Computed values

compound	symmetry	experimental value	functional	remark	volume [Å³ per atom]
WNi2Pt4Cu5	Cm	-	SevenNet-l3i5 (machine-learned potential)	doubtful: it relaxed to a cell whose proportions differ from the given one's by over 8%	13.3
ScGeSe	P4/nmm	-	r2SCAN+rVV10	-	19.4
Y3Au2Ge4	C2/m, #12	-	PET-MAD-S 1.6 (machine-learned potential)	-	21.3
Fr2PdH6	Fm-3m	-	PET-MAD-S 1.6 (machine-learned potential)	-	23.6
cubic diamond (C)	-	volume 5.67 Å³/atom (283 K, diffraction)	r²SCAN	-	5.6
Ca2LaY	P4mm	-	PET-OMat-S (machine-learned potential)	-	38.3
Se2O	C2, #5	-	LDA	-	17.4
Mg5Y	P4/mmm, #123	-	MEAM (force field)	doubtful: it relaxed to a cell whose proportions differ from the given one's by over 8%	24.0
ordered Zn0.6Hg0.4Se0.4Te0.6	Imm2, #44	-	MACE-MPA-0 (machine-learned potential)	-	29.9
Li2InSbSe4	I-4m2	-	HISS	-	22.0
HfTiNiSi3	Amm2, #38	-	MACE-MPA-0 (machine-learned potential)	-	14.9
MgPbS2	C2/m, #12	-	HSE06	-	22.0
ordered Cd0.25Hg0.5Zn0.25Te	Cm, #8	-	r²SCAN	-	33.7
ZrVGe	I4/mmm	-	r2SCAN+rVV10	-	16.7
PtAu4Ag	Cmc2_1, #36	-	PBEsol	-	16.6
ordered BiSbSe0.5Te2.5	P2/m, #10	-	PET-OMat-S+D3(BJ) (machine-learned potential)	-	31.8